DFT results

## Ag
PBE results
mean atomic volume: 17.8 Å^3/atom
measured: volume = 17.06 Å³/atom (diffraction)

## Ba2ZrNbO6 (P4/mmm), +2% uniaxial strain along [100], other dimensions held
PBE results
theoretical energy gap: 0.00 eV

## TiSSe, 2D sheet, on the lattice of MoSSe
PBEsol results
workfunction: 5.73 eV

## ordered Ge0.5Si2.5C (R3m), -1% biaxial strain in the (0001) plane
PBEsol results
average DOS within approximately ±0.2 eV of the Fermi level: 0.260 states/eV per atom
mean biaxial stress (tension positive): -2.340 GPa

## MoAl5 (P6322), +1% uniaxial strain along [0001]
PBEsol results
average DOS within approximately ±0.4 eV of the Fermi level: 0.201 states/eV per atom
strain energy: 1.234 meV/atom
applied uniaxial stress (σ > 0 for tension): 2.549 GPa

## TiSiO4 (P-6m2)
HSEsol results
theoretical minimum direct band gap: 5.816 eV

## ordered Ta1.5Nb0.5O5 (Amm2), +0.5% uniaxial strain along [100]
CHGNet 0.3.0 (machine-learned potential) results
mean atomic volume: 18.1 Å^3/atom

## Co2Si (P63/mmc)
PBEsol results
ρ: 7.862 g/cm3
mean distance to the closest neighbouring atom: 2.283 Å
a-axis length: 3.843 Å
lattice parameter c: 4.821 Å
mean first-shell distance at the Co site: 2.470 Å
measured: Co2Si (Pnma): density = 7.28 g/cm³ (273 K)

## AgCu2Sn (F-43m)
PBEsol results
a-axis length: 6.284 Å
ρ: 9.465 g/cm3
mean distance to the closest neighbouring atom: 2.721 Å

## B4N3P (Pmm2), +2.4% uniaxial strain along [010]
GFN1-xTB (tight binding) results
strain energy: 7.292 meV/atom
applied uniaxial stress (σ > 0 for tension): 13.10 GPa

## Y3Cr6Si2 (I-42m)
PBE results
largest atomic spin magnetic moment: 2.650 μ_B

## Pt5NiGe3Si (Amm2), -1% uniaxial strain along [100]
PBEsol results
a-axis length: 7.291 Å
lattice constant b: 3.480 Å
lattice parameter c: 11.99 Å
ρ: 13.97 g/cm3
mean distance to the closest neighbouring atom: 2.461 Å
smallest first-neighbour distance of germanium: 2.460 Å